Relaxed structures from a DFT study of Au on B's site in BAs (F-43m)

They can include metastable forms and reference structures, such as a clean host or a free molecule. Learned potentials proposed many of the starting structures, and made any amorphous part.

A periodic cell (As27AuB26, charge -2), relaxed in DD-RSH-CAM:
54
Lattice="-7.1767 0 7.1767 0 7.1767 7.1767 -7.1767 7.1767 0" pbc="T T T"
As -3.581 3.582 3.575
As -5.979 5.98 3.564
As -8.358 8.362 3.565
B -4.78 4.785 4.783
B -7.169 7.171 4.783
B -9.558 9.556 4.784
As -5.973 3.573 5.975
As -8.367 5.975 5.976
As -3.564 5.976 5.974
As -10.774 8.367 5.974
As -5.972 8.368 5.975
As -8.365 10.769 5.975
B -7.166 4.778 7.176
B -9.567 7.174 7.176
B -4.772 7.168 7.175
B -11.925 9.599 7.204
B -7.171 9.565 7.177
B -9.592 11.919 7.204
As -10.758 10.758 8.349
As -8.357 3.567 8.361
As -10.777 5.982 8.362
As -5.971 5.975 8.372
As -8.367 8.367 8.37
As -3.561 8.36 8.361
As -5.981 10.776 8.362
As -13.038 8.487 8.491
As -8.479 13.027 8.492
B -9.553 4.788 9.558
B -11.939 7.191 9.59
B -7.17 7.172 9.575
B -14.328 9.578 9.585
B -9.564 9.564 9.576
B -4.785 9.554 9.558
B -7.188 11.937 9.588
B -11.95 11.954 9.576
B -9.572 14.329 9.587
As -8.363 5.978 10.776
As -10.762 8.347 10.757
As -5.976 8.365 10.776
As -13.17 10.756 10.753
As -8.346 10.76 10.757
As -10.75 13.173 10.754
B -9.59 7.206 11.932
B -7.197 9.597 11.938
B -14.319 11.92 11.935
B -11.922 14.315 11.93
B -11.951 9.568 11.962
B -9.564 11.952 11.962
As -8.524 8.536 13
As -12.977 12.969 12.987
As -10.755 10.757 13.171
Au -7.161 7.158 14.259
B -9.576 9.582 14.334
B -11.935 11.933 14.336

A periodic cell (As27AuB26, charge +1, net moment 1 μB), relaxed in DD-RSH-CAM with forces of up to 0.12 eV/Å left:
54
Lattice="-7.1767 0 7.1767 0 7.1767 7.1767 -7.1767 7.1767 0" pbc="T T T"
B -2.441 2.447 0.018
B -4.741 4.739 0.015
B -2.405 0.027 2.41
B -4.79 2.39 2.415
B -0.023 2.414 2.412
B -7.158 4.771 2.412
B -2.389 4.795 2.415
B -4.777 7.159 2.408
As -3.59 3.592 3.597
As -5.985 5.987 3.605
As -8.372 8.375 3.605
B -7.191 2.434 4.76
B -9.569 4.79 4.793
B -4.785 4.788 4.798
B -11.935 7.173 4.765
B -7.178 7.181 4.797
B -2.423 7.187 4.764
B -9.572 9.574 4.799
B -4.788 9.572 4.793
As -6.001 3.603 5.979
As -8.375 5.986 5.984
As -3.597 6.002 5.981
As -10.76 8.359 5.981
As -5.982 8.375 5.984
As -8.355 10.758 5.98
B -4.794 2.392 7.139
B -2.386 4.792 7.14
B -7.182 4.795 7.188
B -9.568 7.176 7.189
B -4.789 7.185 7.189
B -7.174 9.566 7.189
As -8.38 3.605 8.372
As -10.76 5.978 8.372
As -5.988 5.993 8.373
As -8.369 8.369 8.373
As -3.596 8.383 8.371
As -10.767 10.769 8.391
As -5.977 10.757 8.372
As -13.039 8.509 8.553
As -8.497 13.029 8.555
B -4.795 4.795 9.568
B -7.178 7.181 9.582
B -9.562 9.566 9.568
As -8.363 5.992 10.779
As -10.768 8.381 10.765
As -5.994 8.37 10.78
As -13.158 10.763 10.761
As -8.375 10.775 10.761
As -10.766 13.157 10.765
B -14.341 11.928 11.937
As -8.592 8.611 13.02
As -12.94 12.926 13.017
As -10.766 10.769 13.168
Au -7.178 7.179 14.218

A periodic cell (As27AuB26, net moment 2 μB), relaxed in DD-RSH-CAM with forces of up to 0.12 eV/Å left:
54
Lattice="-7.1767 0 7.1767 0 7.1767 7.1767 -7.1767 7.1767 0" pbc="T T T"
B -2.437 2.442 0.019
B -4.738 4.737 0.019
B -2.404 0.008 2.406
B -4.792 2.385 2.412
B -0.005 2.41 2.406
B -7.17 4.769 2.406
B -2.384 4.794 2.412
B -4.771 7.171 2.406
As -3.588 3.59 3.593
As -5.984 5.985 3.584
As -8.368 8.371 3.584
B -7.195 2.43 4.771
B -9.566 4.787 4.79
B -4.787 4.79 4.79
B -11.929 7.161 4.77
B -7.176 7.178 4.786
B -2.424 7.195 4.77
B -9.565 9.566 4.79
B -4.785 9.569 4.79
B -7.157 11.926 4.771
As -5.989 3.596 5.98
As -8.371 5.984 5.98
As -3.591 5.99 5.981
As -10.761 8.365 5.981
As -5.981 8.372 5.979
As -8.363 10.759 5.98
B -4.762 2.419 7.165
B -7.177 4.792 7.185
B -2.413 4.76 7.165
B -9.565 7.176 7.185
B -4.787 7.18 7.185
B -7.175 9.563 7.185
As -8.373 3.597 8.373
As -10.76 5.98 8.373
As -5.982 5.986 8.378
As -8.369 8.369 8.378
As -3.592 8.376 8.373
As -10.764 10.766 8.367
As -5.979 10.758 8.373
As -13.033 8.505 8.508
As -8.495 13.028 8.507
B -4.785 4.787 9.572
B -7.176 7.178 9.584
B -9.567 9.569 9.572
As -8.362 5.989 10.788
As -10.77 8.369 10.759
As -5.99 8.366 10.788
As -13.163 10.759 10.758
As -8.366 10.773 10.757
As -10.759 13.163 10.759
As -8.585 8.597 13.025
As -12.944 12.935 13.025
As -10.764 10.766 13.165
Au -7.176 7.178 14.213

A periodic cell (As27AuB26), relaxed in DD-RSH-CAM:
54
Lattice="-7.1767 0 7.1767 0 7.1767 7.1767 -7.1767 7.1767 0" pbc="T T T"
B -4.783 2.389 2.396
B -0.016 2.416 2.433
B -7.159 4.763 2.433
B -9.578 7.191 2.428
B -4.774 7.165 2.428
As -3.588 3.59 3.592
As -5.976 5.978 3.616
As -8.376 8.378 3.616
B -9.57 4.783 4.79
B -4.775 4.779 4.811
B -7.176 7.178 4.804
B -9.577 9.576 4.811
B -4.782 9.572 4.79
As -6 3.584 5.978
As -8.377 5.979 5.986
As -3.577 6.001 5.981
As -10.775 8.354 5.981
As -5.975 8.376 5.986
As -8.352 10.771 5.978
B -4.814 2.369 7.159
B -7.179 4.786 7.186
B -2.361 4.81 7.159
B -9.574 7.174 7.186
B -4.778 7.182 7.186
B -7.173 9.57 7.186
As -8.376 3.585 8.366
As -10.779 5.979 8.364
As -5.98 5.985 8.368
As -8.372 8.371 8.368
As -3.573 8.377 8.364
As -10.764 10.766 8.382
As -5.976 10.771 8.366
As -13.075 8.475 8.58
As -8.454 13.057 8.58
B -9.569 4.79 9.572
B -4.788 4.791 9.568
B -7.176 7.178 9.57
B -9.564 9.565 9.568
As -8.368 5.986 10.765
As -10.766 8.37 10.76
As -5.984 8.37 10.765
As -13.162 10.764 10.76
As -8.367 10.768 10.76
As -10.762 13.163 10.76
B -9.603 7.195 11.917
B -7.193 9.61 11.914
B -14.336 11.923 11.914
B -11.926 14.337 11.917
As -8.553 8.574 12.987
As -12.975 12.958 12.987
As -10.764 10.766 13.173
Au -7.176 7.178 14.241
B -9.595 9.604 14.339
B -11.934 11.929 14.339
